Mg3ZnO4 [C2/m], C2/m order with 46% unlike pairs by RPBE => formation energy -2.30 eV/atom
TaVC [P3m1] by DFT-LDA => formation energy -0.52 eV/atom
aluminum orthotantalate [Cmc2$_{1}$, orthorhombic], +1.5% uniaxial strain along [001] by GGA-PBE (remark: doubtful) => electron effective mass 2.16 m_e
Cd$_{2}$MgZnS$_{2}$Se$_{2}$ [Fmm2, orthorhombic], -2.4% uniaxial strain along [010], other dimensions held by GGA-PBE => energy relative to the unstrained cell 4.331 meV/atom, uniaxial stress, positive in tension -2.071 GPa
ZrWS$_{2}$Se$_{2}$, two-dimensional crystal by r2SCAN meta-GGA (remark: doubtful) => work function 5.21 eV
alpha2-trititanium aluminide, +3.6% shear strain between [0001] and [1-100] by PET-MAD-S 1.6 (machine-learned potential) => lowest optical phonon at the zone centre (negative if imaginary) 136.8 cm⁻¹
InAlAsP [Pmn2$_{1}$, orthorhombic] by HSE06@PBE => computed smallest direct gap 2.019 eV
SnTe [Pnma] by rev-vdW-DF2 (remark: doubtful: the gap is so narrow that the bands may be crossed or inverted) => computed band gap 0.02 eV [expt.: SnTe (rock salt, Fm-3m): band gap = 0.18 eV]
CrFeB4 [P-6m2] by GGA-PBEsol => lattice constant a 2.775 Å, lattice constant c 6.926 Å, density 5.432 g/cm³, mean distance to the nearest neighbour 1.866 Å, shortest distance from Cr to its first shell of neighbours 2.121 Å, longest distance from Cr to its first shell of neighbours 2.131 Å
GeSi$_{5}$N$_{8}$ [Pm, monoclinic], +2% uniaxial strain along [100] by GFN1-xTB (tight binding) => hole mass (harmonic mean over directions) 1.857 m_e, energy relative to the unstrained cell 2.901 meV/atom, uniaxial stress, positive in tension 4.088 GPa
SiGe2N4 [P21/m], +4.5% shear strain between [001] and [010] by PBE+D3 => electron effective mass 0.35 m_e
VSi4C5 [R3m] by PET-OMat-S (machine-learned potential) => shear modulus (Hill average) 127.0 GPa, Young's modulus (Hill average) 315.1 GPa, elastic constant C11 419.4 GPa, elastic constant C12 107.6 GPa, elastic constant C13 80.16 GPa, elastic constant C33 450.4 GPa